DFT results

M06-SX run on S₂Ta (R3̄m) finished: calculated band gap = 0.0 eV
DFT-HSE06 run on Eu₄GeSTe₄ (I4mm) (remark: doubtful: it includes the strain energy of another functional's geometry) finished: energy of formation = -1.5 eV/atom
MACE-MPA-0 (machine-learned potential) run on In2SnS4 (Cmcm) finished: lowest optical phonon at the zone centre (negative if imaginary) = -93.61 cm⁻¹
r2SCAN+rVV10 run on WRuCu (I4mm), -1% biaxial strain in the (110) plane finished: density of states within about 0.2 eV of the Fermi level = 0.907 states/eV per atom, mean Fermi velocity = 2.258 10⁵ m/s
r2SCAN+rVV10 run on Cu₂FeNi₉ (P4/mmm) finished: net moment = 0.7 μB/atom
DFT-HSE06 run on hcp Ru (P6₃/mmc), under +3.38% shear between [11̄00] and [0001] finished: calculated band gap = 0.0 eV; vs lab value: unstrained Ru (P63/mmc): band gap = 0 eV (a metal, no gap)
MACE-MPA-0 (machine-learned potential) run on FeHfInRh (P4̄2m) finished: volume = 16 Å³/atom
DFT-HSE06 run on Cd₅Se₃Te₃Zn (Pm) finished: mean distance from the Zn site to its 4 nearest neighbours = 2.602 Å
WC run on RbLaV2O6 (Fm-3m) (remark: doubtful: it includes the strain energy of another functional's geometry) finished: energy of formation = -2.7 eV/atom
HISS run on ZrTi4Se10 (P-3m1) (remark: doubtful) finished: calculated band gap = 0.5 eV
DFT-PBEsol run on BaRb₂S₄Zn₂ (P1̄), P1̄ ordering, 50% unlike pairs finished: mean electron mass = 0.28 m_e
MS-PBEl run on Mg3Sb2O8 (Cmce) finished: mean electron mass = 0.34 m_e
DFT (LDA) run on CGeSn (Ima2), at a pressure of 9 GPa finished: density of states within about 0.2 eV of the Fermi level = 0.363 states/eV per atom
DFT-PBEsol run on CoRhAs2 (P21/m) finished: elastic Debye temperature = 399.1 K
MS-B86bl run on tetragonal RuTa, at a pressure of 12 GPa finished: density of states within about 0.2 eV of the Fermi level = 0.927 states/eV per atom, mean Fermi velocity = 5.304 10⁵ m/s
r2SCAN-L run on CGe₃Si₂ (P3m1), uniaxial strain ε = -1.5% along [0001] finished: density of states within about 0.4 eV of the Fermi level = 0.105 states/eV per atom
DFT-PBEsol run on Al₃CNP₂Si (Pm) (remark: doubtful) finished: mean electron mass = 0.30 m_e
DFT-PBEsol run on Pb4BiSbBr2 (P-1) finished: density of states within about 0.4 eV of the Fermi level = 0.277 states/eV per atom, energy relative to the P2/m order = 54.13 meV/atom
vdW-DF2 run on AuEuFTe (P4/nmm) (remark: doubtful: it relaxed to a cell whose proportions differ from the given one's by over 8%) finished: energy of formation = -1.9 eV/atom
PET-OMat-S+D3(BJ) (machine-learned potential) run on hexagonal NiO₃Sr, uniaxial strain ε = +1.5% along [11̄00] finished: volume = 12 Å³/atom
PET-OMAD-S (machine-learned potential) run on MoNb₂O₆ (P3) finished: volume = 11 Å³/atom
DFT (LDA) run on Heusler-type Mn₃Si, uniaxial strain ε = +1% along [111] finished: density of states within about 0.2 eV of the Fermi level = 1.219 states/eV per atom, mean Fermi velocity = 1.717 10⁵ m/s, spin polarisation near the Fermi level = 46.35 %, largest spin moment on one atom = 1.641 μB, energy relative to the unstrained cell = 1.122 meV/atom, uniaxial stress, positive in tension = 3.503 GPa; vs lab value: unstrained Mn3Si (Heusler type, Fm-3m): ordered moment = 2 μB (for Mn, Mn I site, approximate)
PET-OMat-S (machine-learned potential) run on ramsdellite O₂Ti (Pnma) finished: volume = 12 Å³/atom; vs lab value: volume = 11.43 Å³/atom (diffraction)
DFT-HSE06 run on Bi₂Hf₂NiRu (I4̄2d) finished: elastic constant C33 = 228.2 GPa, elastic constant C44 = 62.27 GPa, Poisson's ratio (Hill average) = 0.290, longitudinal speed of sound in a polycrystal = 4.206 km/s, transverse speed of sound in a polycrystal = 2.288 km/s, elastic Debye temperature = 276.9 K